Simulation summary

C3S2BrCl3 in P21/m was studied in r²SCAN+D4, where its volume equals 24.5 Å³ per atom. Within DFT (r2SCAN), GdAl4 in Imma is found to have a volume of 19.0 Å³ per atom. Cs2CuInCl6 in P63mc was studied in r²SCAN+rVV10, where its volume equals 26.9 Å³ per atom. Within DFT (r2SCAN), Rb3CuCl5 in C2/c is found to have a volume of 30.4 Å³ per atom. Na3Ni3MnO8 in C2/m was studied in r²SCAN+U, where its volume equals 10.4 Å³ per atom. perovskite HgTiO3 in R-3c was studied in DFT (r2SCAN), where its volume equals 11.4 Å³ per atom. CuFeSiO4 in Imma was studied in r²SCAN+U, where its volume equals 10.0 Å³ per atom. Hg2ReF6 in C2/m was studied in DFT (r2SCAN), where its volume equals 16.8 Å³ per atom. Within hybrid DFT (HSE06), Ba2ReTcO6 in Fm-3m is found to have a volume of 13.0 Å³ per atom. Li2AuIn in F-43m was studied in DFT (PBE), where its volume equals 17.5 Å³ per atom. When it is measured, the volume is 16.90 Å³/atom (diffraction). Within DFT (r2SCAN), KAu4Ga4 in I422 is found to have a volume of 21.3 Å³ per atom. CaHg2CdF6 in P4/nmm was studied in DFT (PBEsol), where its volume equals 15.3 Å³ per atom.